Formula; Symmetry; System; expt.; Method; Remark; Ionization potential (IP) [eV]
SnO2; P3221; (0001) surface, 8.3 Å film; SnO2 (rutile, P42/mnm): ionisation energy 8.5 eV; LDA; -; 7.7
ordered Sn₀.₅Ge₀.₅Se; Pmc2₁; 2D slab, N = 3 layers; -; rVV10; doubtful; 5.0
Al₂CuAgO₄; P-6m2; (11-20) surface, slab thickness = 7.3 Å; -; PBE+D4; -; 4.6
2H-WSSe; P6₃mc; 2D slab, 1 layer thick; -; r²SCAN+D3(BJ); doubtful; 6.0
wurtzite CdSe; -; (11-20) surface, slab thickness = 4.3 Å; CdSe (wurtzite, P63mc): ionisation energy 6.5 eV; PBE; -; 5.9
GaAl2As2Sb; Cm; (010) surface, 6.3 Å film; -; PBE; -; 5.1
GeAsSe; Pnna; 2D slab, N = 2 layers; -; PBEsol+D3(BJ); -; 5.4
Au₂LiKS₂; Amm2; (010) surface, slab thickness = 14.7 Å; -; PBE; doubtful: the cells may differ in a second way, such as a distortion that only some of them made, so their differences needn't come from the stated change; 4.6
LiNbO3-type TaLiO₃; -; (11-20) surface, slab thickness = 7.6 Å; -; LDA; -; 7.3
ReWNbS₆; Cm; 2D slab, N = 2 layers; -; LDA; doubtful; 5.5
HfO2; -; (101) film, about 9 Å thick; -; PW91; -; 6.8
AlScO₃; C2/m; (001) surface, slab thickness = 12.8 Å; -; PBE; -; 6.0
Ga₂InP₂As; Cm; (010) surface, slab thickness = 6.0 Å; -; r2SCAN; -; 5.5
ilmenite SnMgO₃; -; (11-20) surface, slab thickness = 10.5 Å; -; LDA; -; 7.1
ordered Sn₀.₅Si₀.₅O₂; C222₁; (110) surface, slab thickness = 15.4 Å; -; r2SCAN; -; 8.7
wurtzite LiCl; -; (11-20) surface, slab thickness = 7.9 Å; -; vdW-DF-cx; -; 7.5
double perovskite NbYBa₂O₆; -; (110) surface, slab thickness = 11.9 Å; -; r2SCAN; -; 5.4
AlGa₂AsSb₂; Imm2; (010) surface, slab thickness = 8.6 Å; -; HSE06; -; 5.1
AlIn₂P₂As; Imm2; (100) surface, slab thickness = 4.2 Å; -; PBE; -; 5.5
WMgO₄; I4₁/amd; (110) surface, slab thickness = 9.5 Å; -; SCAN; -; 7.6
GaIn₂Se₂S; Cm; 2D slab, 1 layer thick; -; PBE+D3(BJ); doubtful; 5.9
SnS₂; I-42d; (110) surface, slab thickness = 7.6 Å; SnS2 (P-3m1): ionisation energy 6.44 eV (single crystal, 300 K, slight surface contamination, possible band bending, XPS); PBE; -; 6.0
Ga₃In₂As₄Sb; R3m; (11-20) surface, slab thickness = 4.2 Å; -; r2SCAN; -; 5.3
AlFeF₅; Immm; (100) surface, slab thickness = 7.2 Å; -; PBE; -; 4.5
GeSi3C3Sn; P3m1; (11-20) surface, 6.8 Å film; -; PBE; -; 4.6
GaAl₂P₂As; P3m1; (11-20) surface, slab thickness = 7.9 Å; -; PBEsol; -; 5.5
Al₂CO; P-6m2; (11-20) surface, slab thickness = 6.9 Å; -; r2SCAN; -; 5.4
Au₂O₃; Fdd2; (010) surface, slab thickness = 12.8 Å; -; HSE06@PBE; -; 7.5
TiZrSr₂O₆; I4/m; (100) surface, slab thickness = 5.7 Å; -; PBE; -; 5.4
ordered In₀.₇₅Ga₀.₂₅Se; P2₁/m; 2D slab, 1 layer thick; -; PBEsol+D3; doubtful; 6.0
β-Li₂SO₄; -; (001) surface, slab thickness = 8.0 Å; -; LDA; -; 7.3
KO3Cl phase II; R3m; (11-20) surface, 8.6 Å film; -; r²SCAN+D3(BJ); -; 6.7